Simulation summary

Cs2NaTaS4 [Fddd] by DFT-PBEsol => V/N 34.6 Å^3/atom
orthorhombic TaZr [Cmmm] by DFT-PBEsol => V/N 19.4 Å^3/atom
Al7Ga [Fm-3m] by DFT-r2SCAN => V/N 16.0 Å^3/atom
tetragonal SnMg₂P₂ [P-4m2] by BLYP => V/N 23.2 Å^3/atom
NaRhO2 [R-3m] by SevenNet-l3i5 (machine-learned potential) => V/N 11.3 Å^3/atom; vs experiment: volume = 10.75 Å³/atom (diffraction)
YSc2InN4 [I-4m2] by PET-OMAD-S (machine-learned potential) => V/N 12.3 Å^3/atom
B19 TiAu [Pmma] by EAM (force field) => V/N 17.9 Å^3/atom; vs experiment: TiAu (Pm-3m): volume = 17.23 Å³/atom (diffraction)
monoclinic Al₄GaInAs₄Sb₂ [Cm] by PET-OMat-S+D3(BJ) (machine-learned potential) => V/N 25.6 Å^3/atom